First-principles data

When unstrained Ga3Pt2 (P-3m1) is measured, the volume is 15.95 Å³/atom (diffraction). Within PBEsol, Ga3Pt2 in P-3m1, trigonal (+0.75% isotropic strain within the (0001) plane) is found to have a volume of 16.4 Å3/atom.
In experiments on RuAs2 (Pnnm), a = 5.41, b = 6.17 Å (on the paper's own axes). In experiments on RuAs2 (anduoite (marcasite type), Pnnm) at ambient pressure, the density is 8.25 g/cm³. Within PBEsol, anduoite (RuAs2) (at a pressure of 4 GPa) is found to have a unit-cell parameter a of 5.404 Å, a cell length b of 6.137 Å, a c-axis length of 2.939 Å, a density of 8.548 g/cc, a nearest-neighbor distance averaged over all atoms of 2.419 Å and a minimum distance from As to its nearest neighbors of 2.419 Å.
InAl2N3 in P-3m1, trigonal was studied in PBEsol on HSE06 bands + SOC, where its mean mobility of electrons over crystal directions at 300 K equals 474.1 cm² V⁻¹ s⁻¹, its electron mobility (⊥ c, 300 K) equals 452.6 cm² V⁻¹ s⁻¹, its electron mobility parallel to c at 300 K equals 517.0 cm² V⁻¹ s⁻¹, its 300 K hole mobility μ_p, avg. over crystal directions equals 45.26 cm² V⁻¹ s⁻¹, its basal-plane hole mobility at 300 K equals 29.55 cm² V⁻¹ s⁻¹ and its hole drift mobility μ_p (∥ c, T = 300 K) equals 76.68 cm² V⁻¹ s⁻¹.
chalcopyrite Ga0.5Al0.5N was studied in PBEsol (remark: without LO-TO splitting), where its highest phonon wavenumber at q = 0 (without LO–TO splitting) equals 712 cm-1.
antifluorite Li2Se (at a pressure of 6 GPa) was studied in PBEsol, where its directionally averaged hole effective mass (harmonic mean) equals 0.519 mₑ, its Voigt–Reuss–Hill shear modulus equals 31.81 GPa, its VRH Young's modulus equals 80.60 GPa, its single-crystal elastic constant C11 equals 93.12 GPa and its single-crystal elastic constant C12 equals 39.81 GPa.
Within PBEsol, SnCaF6 in Fm-3m, cubic is found to have a frequency of the lowest Γ-point optical mode (negative values denote imaginary frequencies) of -28.48 cm-1.
cubic antiperovskite Na3OCl (+1.5% isotropic strain within the (001) plane) was studied in HSE06@PBE, where its computed lowest direct band-gap energy E_dir equals 3.630 eV.
Within PBEsol, Rb2PtC2 in P-3m1 (+1.5% biaxial strain in the (0001) plane) is found to have a computed lowest direct band-gap energy E_dir of 0.999 eV.
Al2NP in P3m1 was studied in LDA, where its volume equals 14.7 Å3/atom.
rhombohedral Sb in R-3m, rhombohedral (uniaxial [1-100] strain of -0.5%) was studied in PBE+D3(BJ) (remark: doubtful), where its DOS near E_F (about ±0.2 eV) equals 0.094 states/eV per atom.
Within HSE06@PBE, tetragonal BaO2 in I4/mmm (at 5 GPa) is found to have a computed energy gap of 3.87 eV.
Within PBEsol, YLaO3 in P3m1, trigonal (at a pressure of 3 GPa) is found to have a computed energy gap of 4.02 eV.